compound, space group, system, functional, remark, result, experiment
I-aurous bromide, I4_1/amd, +2% (110) biaxial strain, PBE+D3(BJ), without LO-TO splitting, ω_max(Γ) 234 1/cm, -
ordered InP0.2As0.8, I-4, under uniaxial strain of -1% in the [100] direction, GFN1-xTB (tight binding), -, mean atomic volume 27.7 Å³/atom, -
Cu-Ni-Sn compound Cu2NiSn, Pmmn, +4.5% (001) biaxial strain, DFT (PBEsol), -, density of electronic states g(E) within roughly 0.2 eV on either side of the Fermi level 0.430 states/eV per atom; total energy per atom referenced to zero strain 30.05 meV/atom; average in-plane stress (tensile positive) 7.321 GPa, -
YFe3GaBi, P-6m2, +3% uniaxial strain along [1-100], SevenNet-0 (machine-learned potential), -, mean atomic volume 18.0 Å³/atom, -
W-Mo compound WMo5, C2/m, -, LAK, -, mean atomic volume 16.3 Å³/atom, -
HFeO2, P-1, P = 6 GPa, DFT-LDA, -, calculated energy band gap 0.41 eV, -
ordered Hf0.5Ti0.5O2, Pc, -1.5% (010) biaxial strain, DFT (PBEsol), -, unit-cell edge length a 4.768 Å; unit cell dimension b 5.351 Å; lattice constant c 4.902 Å; ρ 7.743 g/cm^3; mean NN distance 1.905 Å; shortest bond length from Ti to its first coordination sphere 1.825 Å, unstrained Hf0.5Ti0.5O2 (Pbcn): density 7.21 g/cm³
Ge4SOSeTe, Pm, -, HSE06@PBE, -, calculated energy band gap 0.82 eV, -
Hf2Mo2CN, Cmmm, on the lattice of Ti2Mo2CN, PW91, -, density of electronic states g(E) within roughly 0.2 eV on either side of the Fermi level 0.590 states/eV per atom, -
lithium ditungstate (Li2W2O7), P-1, "+2% equibiaxial strain in (001), other strain components zero", optB88-vdW, -, total energy per atom referenced to zero strain 4.767 meV/atom; average in-plane stress (tensile positive) 3.006 GPa, -
ScP2S4I, P4/mmm, P = 4.5 GPa, DFT (r2SCAN), -, density of electronic states g(E) within roughly 0.2 eV on either side of the Fermi level 0.243 states/eV per atom, -
ordered Ge0.5Si0.5O2, F-43m, -, SevenNet-l3i5+D3(BJ) (machine-learned potential), -, ΔE_f -2.13 eV/atom, -
monoclinic hafnium(IV) oxide, -, -, MACE-MPA-0 (machine-learned potential), -, relative energy E_rel (reference: C2/m structure) -46.08 meV/atom, -
AgI, Fm-3m, -, DFT-LDA, -, calculated lowest direct bandgap 2.345 eV, AgI (P63mc): band gap 2.8 eV
Mg3S2Se, I-4m2, -, DFT (PBEsol), -, calculated lowest direct bandgap 2.868 eV, -
CsPbBr2Cl, P4/mmm, "+1.6% biaxial strain in the (100) plane, other dimensions held", PBEsol0, -, calculated lowest direct bandgap 3.264 eV, "unstrained CsPbBr2Cl (alloy, Pnma): band gap 2.59 eV"
Pb4Nb2O9 (lead niobium oxide), P-3m1, P = 2 GPa, SCAN, -, calculated lowest direct bandgap 2.752 eV, -
body-centered tetragonal zinc monoxide, -, under uniaxial strain of -2.25% in the [100] direction, DFT (PBEsol), without LO-TO splitting, ω_max(Γ) 573 1/cm, "ZnO (P63mc): highest zone-centre phonon 552 cm⁻¹ (the silent B1 mode, at 10 K, by inelastic neutron scattering, on a single crystal)"
Hf3Se5Te, -, "isolated sheet, biaxial in-plane strain ε = -2.4%", PW91, doubtful, density of electronic states g(E) within roughly 0.2 eV on either side of the Fermi level 0.120 states/eV per atom, -
Rb2ZnPtCl6 (rubidium zinc platinum chloride), P-3m1, -, DFT (PBEsol), "doubtful: a missing or small moment may come from starting with too little spin, or none", ΔE_f -1.16 eV/atom, -
elemental silicon clathrate VIII, -, under uniaxial strain of +3.6% in the [001] direction, DFT (PBE), -, "total energy per atom referenced to zero strain 11.22 meV/atom; σ (uniaxial, tension positive) 4.557 GPa", -
PbFe2SnO6 (lead iron tin oxide), Fm-3m, -, DFT (PBEsol), -, density of electronic states g(E) within roughly 0.2 eV on either side of the Fermi level 0.406 states/eV per atom; spin polarization near the Fermi level -5.19 %; largest on-site spin moment 2.661 μ_B, -
iridium(IV) selenide (IrSe2), P-3m1, -, PBE+D3(BJ), -, unit-cell edge length a 3.678 Å; lattice constant c 4.976 Å; ρ 9.972 g/cm^3; mean NN distance 2.491 Å; shortest bond length from Ir to its first coordination sphere 2.491 Å; longest center-to-vertex distance in the Ir coordination polyhedron 2.491 Å, -
Mn-Co-Ni compound MnCoNi6, C2/m, -, DFT (PBE), -, density of electronic states g(E) within roughly 0.2 eV on either side of the Fermi level 1.309 states/eV per atom; spin polarization near the Fermi level -63.83 %; largest on-site spin moment 3.269 μ_B, -